Calculated properties

crystal & space group & system & theory & remark & average volume per atom [Å^3/atom] & measured \\
\hline
cubic lead titanium oxide & - & - & optB88-vdW & - & 12.3 & PbTiO3 (P4mm): volume 12.66 Å³/atom (90 K, diffraction) \\
ZrPb2O6 & C222 & - & PBE & - & 26.6 & - \\
paraelectric SBT & I4/mmm & (001) in-plane biaxial strain of -1% & PET-OMAD-S (machine-learned potential) & - & 13.2 & unstrained SrBi2Ta2O9 (I4/mmm): volume 13.85 Å³/atom (diffraction) \\
Ti$_{4}$HgPbC$_{2}$ & P$\bar{6}$m2 & (11$\bar{2}$0) in-plane biaxial strain of -1% & PBEsol & - & 14.6 & - \\
Be$_{4}$ReGa & F$\bar{4}$3m & - & PBEsol & - & 9.8 & - \\
MnFeNi2 & Pmmm & +2% biaxial strain in the (001) plane & PET-OMat-S (machine-learned potential) & doubtful: it relaxed to a cell whose proportions differ from the given one's by over 8% & 12.0 & - \\
CaCoSi$_{2}$O$_{6}$ & C2/c & -2% axial strain in the [010] direction & MACE-MPA-0 (machine-learned potential) & - & 11.5 & unstrained CaCoSi2O6 (C2/c): volume 11.09 Å³/atom (diffraction) \\
TlNaI2 & P4/mmm & - & PET-OMat-S (machine-learned potential) & - & 36.5 & - \\
SnBi & Pm-3m & - & PET-OMat-S (machine-learned potential) & - & 29.6 & - \\
indium monotelluride & P6$_{3}$/mmc & (0001) in-plane biaxial strain of -3.6% & PBE+D3 & - & 35.4 & unstrained InTe (Fm-3m): volume 29.22 Å³/atom (diffraction) \\
HfCrTiN$_{3}$ & Imm2 & - & SevenNet-0 (machine-learned potential) & - & 10.2 & - \\
LaMn4Cu & Amm2 & - & PBE & - & 16.9 & - \\
SnSSe & Cm & (001) in-plane biaxial strain of +1% & PBE+D3(BJ) & - & 24.4 & - \\
wurtzite gallium bismuthide & - & under 2 GPa & PET-MAD-S 1.6 (machine-learned potential) & - & 30.7 & - \\
ordered W$_{0.5}$Mo$_{0.5}$SSe & P3m1 & (0001) in-plane biaxial strain of -1.5% & PBE+D3(BJ) & - & 18.0 & - \\
CdZrCSe & P3m1 & +2% axial strain in the [0001] direction & r2SCAN & - & 23.2 & - \\